Computed values

At the optB88-vdW level, tetragonal Al<sub>6</sub>Sb<sub>5</sub>Bi (space group P-4m2) shows an atomic volume of 30.8 Å3/atom.
At the MACE-MPA-0 (machine-learned potential) level, ZrTiSi2 (space group Pmn21) (-0.8% biaxial strain in the (001) plane) shows an atomic volume of 16.0 Å3/atom.
As measured, unstrained Ba2CaOsO6 (Fm-3m) has a volume of 14.60 Å³/atom (diffraction). At the GGA-PBEsol level, cubic double perovskite Ba<sub>2</sub>CaOsO<sub>6</sub> (+1% biaxial strain parallel to (111)) (remark: not the ground state) shows an atomic volume of 14.6 Å3/atom.
According to PET-OMat-S (machine-learned potential), Se2MoO9 (space group P-3m1) has an atomic volume of 12.6 Å3/atom.
According to r²SCAN, rhombohedral BiSbSe<sub>3</sub> (space group R3m) (P = 8 GPa) has an atomic volume of 23.9 Å3/atom.
Measurements on unstrained ZnS (15-layer polytype, R3m) find a volume of 19.85 Å³/atom (diffraction). According to Stillinger-Weber (force field), 15R-zinc sulphide (uniaxial strain ∥ [1-100]: -0.5%) has an atomic volume of 19.7 Å3/atom.
According to PBE+D3(BJ), monoclinic BiSbTe<sub>3</sub> (space group C2/m) has an atomic volume of 31.7 Å3/atom.
According to PBE+D3(BJ), hexagonal BiVS<sub>4</sub> (space group P-6m2) (alternating spin-up and spin-down (10-10) planes) has an atomic volume of 19.2 Å3/atom.
According to GGA-PBEsol, rhombohedral ordered In<sub>0.4</sub>Ga<sub>0.6</sub>N (space group R3m) has an atomic volume of 13.0 Å3/atom.
According to PET-OMAD-S (machine-learned potential), trigonal ScInGaN<sub>3</sub> (space group P3m1) (-2.4% biaxial strain parallel to (10-10)) has an atomic volume of 10.7 Å3/atom.
When PbZrO3 (Pbam) is measured, the volume is 14.25 Å³/atom (300 K, diffraction). According to GGA-PBE, cubic PZO (space group Pm-3m) (optimization started from an orthorhombic Pmmm cell) has an atomic volume of 14.6 Å3/atom.
Experimentally, unstrained Ru (P63/mmc) has a volume of 13.55 Å³/atom (diffraction). According to GGA-PBE, ruthenium (Ru) (+2% biaxial strain parallel to (0001)) has an atomic volume of 14.2 Å3/atom.
When unstrained ZrN (Fm-3m) is measured, the volume is 11.99 Å³/atom (diffraction). According to r²SCAN, hexagonal zirconium nitride (ZrN) (space group P6<sub>3</sub>/mmc) (+1.6% biaxial strain parallel to (0001)) has an atomic volume of 12.4 Å3/atom.
According to LDA, monoclinic Hf<sub>2</sub>CoPtSi<sub>4</sub> (space group Pm) (+3% biaxial strain parallel to (001)) has an atomic volume of 15.5 Å3/atom.
In experiments on Ni2CuSn (Fm-3m), the volume is 13.05 Å³/atom (diffraction). At the RPBE level, Ni2CuSn (space group P-6m2) shows an atomic volume of 16.1 Å3/atom.
In experiments on CrMnO4 (Cmcm), the volume is 12.84 Å³/atom (298 K, diffraction). According to PET-OMat-S (machine-learned potential), orthorhombic CrMnO<sub>4</sub> (space group Cmmm) has an atomic volume of 9.8 Å3/atom.
Experiment gives unstrained Lu2CdS4 (Fd-3m) a volume of 23.41 Å³/atom (diffraction). At the GGA-PBE level, Lu<sub>2</sub>CdS<sub>4</sub> thiospinel (-1.6% biaxial strain parallel to (001)) shows an atomic volume of 24.2 Å3/atom.
At the PET-OMAD-S (machine-learned potential) level, Sn2Ge5Si (space group Pm) (+4.5% uniaxial strain along [100]) shows an atomic volume of 25.7 Å3/atom.
According to SevenNet-0 (machine-learned potential), orthorhombic Pd<sub>2</sub>NiCd (space group Pmm2) has an atomic volume of 15.3 Å3/atom.
According to GGA-PBE, rhombohedral ordered CdTe<sub>0.75</sub>Se<sub>0.25</sub> (space group R3m) has an atomic volume of 28.1 Å3/atom.
At the MACE-MPA-0 (machine-learned potential) level, trigonal La<sub>3</sub>Al<sub>2</sub>GaO<sub>9</sub> (space group P-3m1) shows an atomic volume of 11.4 Å3/atom.
Experimentally, MgO (Fm-3m) has a volume of 9.35 Å³/atom (300 K, diffraction). According to PET-OMat-S (machine-learned potential), h-BN-type magnesium oxide has an atomic volume of 11.4 Å3/atom.
At the SevenNet-l3i5 (machine-learned potential) level, TiMoAl4 (space group F222) shows an atomic volume of 15.6 Å3/atom.
According to MACE-MPA-0 (machine-learned potential), tetragonal HfTiVN<sub>3</sub> (space group I4mm) (+2.4% biaxial strain parallel to (001)) has an atomic volume of 10.5 Å3/atom.
Measurements on Ti (P63/mmc) find a volume of 17.66 Å³/atom (diffraction). According to MEAM (force field), fcc titanium has an atomic volume of 17.4 Å3/atom.
According to GFN1-xTB (tight binding), trigonal GaIn<sub>5</sub>N<sub>6</sub> (space group P3m1) (uniaxial strain ∥ [0001]: +2.4%) has an atomic volume of 16.7 Å3/atom.
At the PET-OMAD-S (machine-learned potential) level, Ti4Ta3VC8 (space group C2/m) (-2.4% uniaxial strain along [001]) shows an atomic volume of 10.0 Å3/atom.
According to LDA, monoclinic MgCd<sub>4</sub>Zn<sub>3</sub>O<sub>8</sub> (space group Pm) (uniaxial strain ∥ [001]: +1.2%) has an atomic volume of 13.3 Å3/atom.
At the PET-OMat-S (machine-learned potential) level, orthorhombic HfTa<sub>3</sub>CN<sub>3</sub> (space group Amm2) shows an atomic volume of 11.2 Å3/atom.
At the RPBE level, cubic Rb<sub>3</sub>Bi (space group Fm-3m) (uniaxial strain ∥ [110]: +1.6%) shows an atomic volume of 51.4 Å3/atom.
According to LDA, rhombohedral MgGeCSe (space group R3m) has an atomic volume of 19.3 Å3/atom.
According to MACE-MPA-0 (machine-learned potential), orthorhombic ordered Hf<sub>0.75</sub>Ti<sub>0.25</sub>N (space group Cmmm) (+2% biaxial strain parallel to (100)) has an atomic volume of 11.5 Å3/atom.